Zr3Ti3GeSi2 (P-62m), (10-10) surface, 18.2 Å film / DFT-PBEsol / work function Φ: 3.69 eV
LaSnSbO6 (P312) / DFT-PBEsol / bulk modulus: 137 GPa
Ti₄Fe₅Ga (P4/mmm), (110) surface plane, thickness t = 6.2 Å / r2SCAN+rVV10 (remark: doubtful) / magnetic moment: 0.53 Bohr magnetons per atom
Ru7CoAl8 (Cmmm) / DFT-HSE06 / D(E) averaged from about 0.4 eV below to about 0.4 eV above EF: 0.546 states/eV per atom
Y₂CuTe (Cmcm) / PET-OMat-S (machine-learned potential) / wavenumber of the lowest-lying optical phonon at the Brillouin zone centre (negative if imaginary): 45.70 cm⁻¹
InGaAlSb3 (Amm2), Ge substituting for Al, 1 in 4 / HSE12 / D(E) averaged from about 0.4 eV below to about 0.4 eV above EF: 0.255 states/eV per atom
Hf₄AuGaN₂ (P6̄m2), (112̄0) surface plane, thickness t = 8.0 Å / r2SCAN+SOC / calculated bandgap: 0.00 eV
Ga₆P₄AsSb (Pm), neutral vacant P site (site 2 of 4), 24 atoms/cell / DFT-PBEsol / calculated energy gap between occupied and unoccupied states: 0.000 eV
YAgS₂ (P3m1), substitutional Cd on the Ag site, site fraction 1/9 / DFT-PBEsol / energy of substitution: 0.78 eV
PdNi₂ (P3̄m1), (101̄0) surface plane, thickness t = 6.7 Å / PET-OMat-S (machine-learned potential) / surface formation energy: 1.72 J/m^2
orthorhombic copper metagermanate, substitutional Co on the Cu site, site fraction 1/6 / HISS (remark: not the ground state) / calculated largest Eg near the Fermi energy: 3.928 eV / calculated energy gap between occupied and unoccupied states: 3.928 eV / net spin magnetisation per cell: 8 μB / maximum local spin moment: 2.680 μB; vs experimental value: undoped CuGeO3 (Pmma): optical gap 3.5 eV (roughly, at an unstated temperature, from the absorption edge)
Hf₂TiRh₃ (P4/mmm), (101) surface plane, thickness t = 8.8 Å / DFT-r2SCAN / D(E) averaged from about 0.2 eV below to about 0.2 eV above EF: 0.840 states/eV per atom
In3Ga3SeTe5 (Cm), Hg substituting for Ga (site 2 of 3), 1 in 9 / DFT (LDA) (remark: doubtful: it includes the strain energy of another functional's geometry) / energy of substitution: 0.85 eV
CsKNa2TeSe (Pm) / MACE-MPA-0 (machine-learned potential) / polycrystalline shear wave velocity: 1.613 km s⁻¹ / ΘD (elastic): 163.2 K
CoPt₂Ni₃ (Cm) / MACE-MPA-0 (machine-learned potential) / bulk modulus: 217 GPa
Ca6HfSe5S3 (Fmm2) / PET-OMAD-S (machine-learned potential) / polycrystalline shear wave velocity: 2.760 km s⁻¹ / ΘD (elastic): 310.5 K